Computed values

Q: What does PBE give for trigonal TaMoN2 (P-3m1) (remark: without LO-TO splitting)?
A: The top optical phonon is 576 cm-1.

Experimentally, Sb2O3 (Pccn) has an optical gap of 3.3 eV (orthorhombic).
Task: estimate the HSE06 result for Sb2O3 (Pccn).
Answer: theoretical band gap 2.9 eV

As measured, GaAlO3 (alloy, R-3c) has a band gap of 6.45 eV (film, XPS energy-loss onset).
Task: estimate the PBE result for a neutral missing gallium atom (4-fold site) in triclinic GaAlO3 (P1) (supercell of 30 atoms).
Answer: theoretical widest gap near the Fermi level 2.925 eV and theoretical gap between filled and empty levels 0.055 eV

Q: What does PBE give for monoclinic Zn3Tl3Al2GaO12 (Cm)?
A: The density is 7.178 g/cm³, the mean distance to the nearest neighbour is 1.988 Å, the lattice constant a is 5.861 Å, the lattice constant b is 10.15 Å, the lattice constant c is 8.964 Å and the β of the conventional cell is 102.6 °.

Task: estimate the MACE-MPA-0 (machine-learned potential) result for rhombohedral In3Al2P3As2 (R3m).
Answer: volume 25 Å³/atom

Task: estimate the LDA (VWN) result for monoclinic TaNbAl6 (C2/m).
Answer: density of states within about 0.4 eV of the Fermi level 0.166 states/eV per atom

Task: estimate the vdW-DF-C09 result for monoclinic MoSeTe (Cm).
Answer: hole mass (harmonic mean over directions) 1.545 m_e

Q: What does SevenNet-0 (machine-learned potential) give for a neutral missing oxygen atom (site 1 of 6) in monoclinic Ba3HfTi2O9 (Cm) (30-atom cell, μi = μi(pure element))?
A: The defect formation energy is 5.0 eV.

Q: What does r2SCAN give for Zr2TaNb2N5 (Imm2)?
A: The lattice constant a is 3.162 Å, the lattice constant b is 4.454 Å, the lattice constant c is 15.97 Å, the density is 9.144 g/cm³, the mean distance to the nearest neighbour is 2.215 Å and the mean distance from Zr to its 6 nearest neighbours is 2.238 Å.

Q: What does PBEsol give for hcp manganese(0001) (12.0 Å thick film) (remark: doubtful)?
A: The density of states within about 0.2 eV of the Fermi level is 1.102 states/eV per atom.

Q: What does PBE give for cubic copper diselenide(110) (Pa-3) (6.6 Å thick film)?
A: The surface energy is 0.3 J/m2.

Task: estimate the B3LYP result for monoclinic Ga2TeSSe (Cc).
Answer: theoretical band gap 2.2 eV

Q: What does PBEsol give for Pb6S5Se (C2/m)?
A: The shortest distance between two atoms is 2.934 Å.

Q: What does PBE give for tetragonal Si3C2Ge(100) (I-4m2) (8.2 Å thick film)?
A: The density of states within about 0.2 eV of the Fermi level is 0.197 states/eV per atom.

Q: What does rVV10 give for monoclinic TeSe5 (C2)?
A: The bulk modulus is 26 GPa.

Task: estimate the PBE result for a (110) film of Cu (about 8 Å thick, with Au for the outermost Cu).
Answer: theoretical band gap 0.0 eV